Computed values

* Be7 Hg1 Te8 in No. 156, interstitial hydrogen atom: r2SCAN+rVV10, against HSE06's band edges donor level below the CBM 1.49 eV, acceptor energy level E$_A$ measured from the top of the valence band 0.46 eV, ionisation energy of the defect's deepest level with respect to the closer band edge 0.46 eV, H⁺ interstitial formation energy at the valence band edge 1.58 eV
* Ca3 Ge5 Lu2(120) surface in No. 57: DFT-r2SCAN work function Φ 2.81 eV
* Ag20Bi2RhThF32 in I-42m: DFT-r2SCAN (remark: the magnetic order is undecided) maximum on-site magnetic moment 2.26 μB, magnetisation μ$_{0M}$ 0.04 T, energy of the lowest non-ferromagnetic order relative to the ferromagnetic state 0.0 meV per magnetic atom
* Cu2Se in P43212: DFT-PBEsol volume per atom 15.8 Å3/atom; vs lab value: Cu2Se (F-43m): volume = 16.60 Å³/atom (diffraction)
* Ga23Si2As12P11 in P3m1, (11-23) surface: DFT-r2SCAN (remark: may be polar) surface formation energy 0.97 J m-2
* TaSn2 in Fddd: DFT-PBEsol magnetic moment per atom 0.00 μB/atom
* Ga1 N3 Zr4 in No. 194: DFT-r2SCAN compression modulus 194 GPa
* B1 Mn3 in No. 63: DFT-r2SCAN maximum on-site magnetic moment 2.94 μB, magnetisation μ$_{0M}$ 0.00 T, modulus of the electron spin polarization P(E$_F$) 0.00 %, energy of the lowest non-ferromagnetic order relative to the ferromagnetic state -215 meV per magnetic atom
* Gd5Bi3O12 in Im-3m: DFT-r2SCAN mass density 8.14 g/cm3, cohesive energy per atom 5.83 eV/atom
* Ge1 Y1 in No. 62: DFT-r2SCAN compression modulus 86 GPa
* Cu2InGaO4 in P-3m1: r2SCANh magnetic moment per atom 0.00 μB/atom
* Bi2 Pd5 Te2 in No. 187: r2SCAN+rVV10 volume per atom 21.0 Å3/atom
* Ba8 Bi4 Ga3 O24 Sc1 in No. 139: DFT-r2SCAN volume per atom 14.1 Å3/atom
* Ga1 In1 Te2 in No. 187: optB86b-vdW magnetic moment per atom 0.00 μB/atom
* YBi3O6 in R3m: HSE06+D3 magnetic moment per atom 0.00 μB/atom
* AsTe5 in Cmmm, (131) surface: r2SCAN+rVV10 (remark: perhaps lowered by a distortion) surface formation energy 0.27 J m-2